Zn4P6N12O (I-43m): theory against experiment

Lattice constant a. Calculations give 8.016 Å with DFT-r2SCAN. Experiment gives 8.242 Å.